[HSE06 hybrid DFT] alpha-CdP2, -2.4% biaxial strain in the (001) plane (remark: without LO-TO splitting): highest-frequency Γ mode without LO–TO splitting = 485 cm-1 [expt.: unstrained CdP2 (P43212): highest zone-centre phonon 465.7 cm⁻¹ (single crystal, infrared reflectance)]
[HISS] Hf2Mn3Ga in R-3m (remark: without LO-TO splitting): highest-frequency Γ mode without LO–TO splitting = 340 cm-1
[DFT (PBEsol)] InAl3P2As2 in R3m, at 4 GPa (remark: without LO-TO splitting): highest-frequency Γ mode without LO–TO splitting = 469 cm-1
[r2SCAN meta-GGA] BaLaNO in R3m (remark: without LO-TO splitting): highest-frequency Γ mode without LO–TO splitting = 451 cm-1
[rVV10] 2H-SnS2 in P-3m1, +1.6% biaxial strain in the (10-10) plane, other dimensions held (remark: without LO-TO splitting): highest-frequency Γ mode without LO–TO splitting = 309 cm-1 [expt.: unstrained SnS2 (P-3m1): highest zone-centre phonon 339 cm⁻¹ (single crystal, room-temperature far-infrared reflectivity)]
[r2SCAN meta-GGA] BaLaZn2Si2 in P-3m1, +2% biaxial strain in the (0001) plane (remark: without LO-TO splitting): highest-frequency Γ mode without LO–TO splitting = 274 cm-1
[DFT (PBEsol)] ScZrRuFe in F-43m, -2.25% biaxial strain in the (001) plane (remark: without LO-TO splitting): highest-frequency Γ mode without LO–TO splitting = 282 cm-1
[DFT (PBEsol)] MoRuIrO6 in P3m1, +1% biaxial strain in the (0001) plane (remark: without LO-TO splitting): highest-frequency Γ mode without LO–TO splitting = 599 cm-1
[HSE06 hybrid DFT] TaMo5 in Cmmm, +1% biaxial strain in the (001) plane (remark: without LO-TO splitting): highest-frequency Γ mode without LO–TO splitting = 285 cm-1
[r2SCAN+D3(BJ)] BeS in P-3m1, -3% biaxial strain in the (0001) plane (remark: without LO-TO splitting): highest-frequency Γ mode without LO–TO splitting = 662 cm-1
[HSE06 hybrid DFT] CoCuTi2 in Imm2 (remark: without LO-TO splitting): highest-frequency Γ mode without LO–TO splitting = 288 cm-1
[r2SCAN meta-GGA] SrNiSi2 in R-3m (remark: without LO-TO splitting): highest-frequency Γ mode without LO–TO splitting = 334 cm-1
[r2SCAN meta-GGA] CsRb2BiF6 in R3 (remark: without LO-TO splitting): highest-frequency Γ mode without LO–TO splitting = 434 cm-1
[r2SCAN+rVV10] Si2Se3 in R-3m (remark: without LO-TO splitting): highest-frequency Γ mode without LO–TO splitting = 408 cm-1
[DFT (PBEsol)] CdAuSn in F-43m, on the lattice of AgAuSn (remark: without LO-TO splitting): highest-frequency Γ mode without LO–TO splitting = 142 cm-1
[DFT (PBEsol)] TiRhAl in P63/mmc (remark: without LO-TO splitting): highest-frequency Γ mode without LO–TO splitting = 337 cm-1
[PET-MAD-S 1.6 (machine-learned potential)] AgTlSiSe4 in I-4 (remark: without LO-TO splitting): highest-frequency Γ mode without LO–TO splitting = 399 cm-1
[r2SCAN meta-GGA] La2Ir2Ni in Immm, +4.5% biaxial strain in the (001) plane (remark: without LO-TO splitting): highest-frequency Γ mode without LO–TO splitting = 175 cm-1
[DFT (PBEsol)] SrCaPCl in P3m1 (remark: without LO-TO splitting): highest-frequency Γ mode without LO–TO splitting = 253 cm-1
[DFT (PBEsol)] TaTi3C4 in Cmmm (remark: without LO-TO splitting): highest-frequency Γ mode without LO–TO splitting = 769 cm-1
[r2SCAN+rVV10] V3S2 in I4/mmm (remark: without LO-TO splitting): highest-frequency Γ mode without LO–TO splitting = 413 cm-1
[DFT (PBEsol)] wolframite-type MgWO4 in P2/c (remark: without LO-TO splitting): highest-frequency Γ mode without LO–TO splitting = 907 cm-1 [expt.: highest zone-centre phonon 916.8 cm⁻¹ (wolframite, single crystal, Raman scattering)]
[DFT (PBEsol)] HgZn4STe4 in R3m, +1% uniaxial strain along [1-100], other dimensions held (remark: without LO-TO splitting): highest-frequency Γ mode without LO–TO splitting = 299 cm-1
[SevenNet-l3i5 (machine-learned potential)] ordered Rb0.5Cs0.5CdAs in P-3m1, on the lattice of RbCsZn2As2 (remark: without LO-TO splitting): highest-frequency Γ mode without LO–TO splitting = 234 cm-1
[DFT (PBEsol)] Zr2PdSb3 in P-4m2 (remark: without LO-TO splitting): highest-frequency Γ mode without LO–TO splitting = 197 cm-1
[r2SCAN meta-GGA] YNiIn in P-62m (remark: without LO-TO splitting): highest-frequency Γ mode without LO–TO splitting = 197 cm-1
[rVV10] ZrTiSnTe6 in P3m1 (remark: without LO-TO splitting): highest-frequency Γ mode without LO–TO splitting = 222 cm-1
[DFT-LDA] Rb5AuI4 in I4/mmm (remark: without LO-TO splitting): highest-frequency Γ mode without LO–TO splitting = 104 cm-1
[PET-OMAD-S (machine-learned potential)] ordered CuHgGaTe0.5S2.5 in P1 (remark: without LO-TO splitting): highest-frequency Γ mode without LO–TO splitting = 346 cm-1
[DFT (PBEsol)] V2Pd8NiRu in C2/m, +2.4% uniaxial strain along [010] (remark: without LO-TO splitting): highest-frequency Γ mode without LO–TO splitting = 247 cm-1
[DFT (PBEsol)] Ga7As6Sb in R3m (remark: without LO-TO splitting): highest-frequency Γ mode without LO–TO splitting = 267 cm-1
[DFT (PBEsol)] Rb2KTcO4 in I-4, at 5 GPa (remark: without LO-TO splitting): highest-frequency Γ mode without LO–TO splitting = 820 cm-1